Simulation summary

1. Ag₂Zn₅Al (#139), started as I4mm: SevenNet-0 (machine-learned potential) volume 15.7 Å3/atom
2. lithium aluminum selenide (#122), -1.6% uniaxial strain along [100]: PET-OMAD-S (machine-learned potential) volume 22.8 Å3/atom
3. PtAu₅ (#189): DFT-r2SCAN volume 17.2 Å3/atom
4. CaSn₂S₃ (#164), at 1.5 GPa: DFT-PBEsol volume 23.1 Å3/atom
5. CaRuPb₂O₆ (#146), R3 order with 43% unlike pairs: DFT-PBEsol volume 13.7 Å3/atom
6. ordered La₂Ru₂Al₀.₅Ga₀.₅ (#5), +1.2% biaxial strain in the (100) plane: DFT-r2SCAN volume 22.4 Å3/atom
7. MgMoN2 (P63/mmc): MACE-MPA-0 (machine-learned potential) volume 10.1 Å3/atom; vs experiment: volume = 9.68 Å³/atom (298 K, diffraction)
8. Bi₃SbSeTe₅ (#6), +0.5% biaxial strain in the (001) plane: MACE-MPA-0+D3(BJ) (machine-learned potential) volume 32.5 Å3/atom
9. HgZn₂Te₃ (#9): DFT-r2SCAN volume 30.7 Å3/atom
10. Au₂Cu (#69), I4mm order: PET-MAD-S 1.6 (machine-learned potential) volume 15.8 Å3/atom
11. HfO2 (Pca21): DFT-PBEsol volume 10.9 Å3/atom; vs experiment: HfO2 (P21/c): volume = 11.53 Å³/atom (diffraction)
12. scandium monoselenide (#194): rev-vdW-DF2 volume 20.4 Å3/atom; vs experiment: ScSe (Fm-3m): volume = 20.09 Å³/atom (diffraction)
13. Zr₄N₂O₅ (#108): r2SCAN+D3(BJ)-ATM volume 11.9 Å3/atom
14. Ba3Pb4 (Immm): DFT-PBEsol volume 39.3 Å3/atom
15. Ti₄NiAg (#123): DFT-HSE06 volume 15.8 Å3/atom
16. Sc₄BiTeSeS (#10): PET-OMAD-S (machine-learned potential) volume 21.6 Å3/atom
17. Cu8Ge (I4/mmm), +0.5% biaxial strain in the (001) plane: PET-MAD-S 1.6 (machine-learned potential) volume 11.9 Å3/atom
18. Ba₄Pd₄Li₃AuZn₄ (#160): BEEF-vdW volume 25.6 Å3/atom
19. RaMnSeO₆ (#149), at 6 GPa: DFT-PBEsol volume 13.3 Å3/atom
20. V₆Ru₇ (#166): DFT-r2SCAN volume 13.4 Å3/atom
21. Hf₂ZrSnS₈ (#1): rev-vdW-DF2 volume 22.5 Å3/atom
22. Fe₁₄CoNi (#139): EAM (force field) volume 11.7 Å3/atom
23. C₂₀H₈Cl₄N₂ (#14), at 3 GPa: rVV10 volume 10.2 Å3/atom; vs experiment: C20H8Cl4N2 (P21/c) at ambient pressure: volume = 11.88 Å³/atom (150 K, diffraction)
24. AlBNP (#12), at 5 GPa: vdW-DF2 volume 13.3 Å3/atom
25. C₄Cl₄S₃ (#2): HSE06+D3(BJ) volume 20.8 Å3/atom; vs experiment: volume = 21.18 Å³/atom (180 K, diffraction)
26. LaPtSbO₆ (#149): DFT-PBEsol volume 13.8 Å3/atom
27. Cs₂SeI₆ (#225): DFT-PBEsol volume 40.8 Å3/atom
28. Ti2TaW6 (C2/m): DFT-r2SCAN volume 16.1 Å3/atom
29. La2CuO4 (Cmce), +3% uniaxial strain along [010]: PET-MAD-S 1.6 (machine-learned potential) volume 13.6 Å3/atom; vs experiment: unstrained La2CuO4 (Cmce): volume = 13.58 Å³/atom (diffraction)
30. CoSeS (#31), no spin: DFT-PBEsol volume 15.1 Å3/atom
31. Zr2I4BrCl (Pm), at 1.5 GPa: rev-vdW-DF2 volume 32.3 Å3/atom
32. Pt₁₆BiSb (#12): SOGGA11 volume 15.9 Å3/atom